orthorhombic HgS3Se2Zn4 (Imm2, no. 44) / DFT-r2SCAN / average volume per atom 22.0 Å3/atom
monoclinic Si (silicon) (C2/m, no. 12), (010) plane strained biaxially by +1.2% / DFT-r2SCAN (remark: without LO-TO splitting) / ω_max(Γ) 529 cm⁻¹; vs experiment: unstrained Si (Fd-3m): highest zone-centre phonon 521 cm⁻¹ (at room temperature, by Raman spectroscopy)
tetragonal Ba2CuPt3Sn4 (P-4m2, no. 115) / DFT (LDA) / heat of formation -0.69 eV/atom
1T-platinum disulfide / HSE06+D3 (remark: doubtful) / hole effective mass (harmonic mean over directions) 1.196 m_e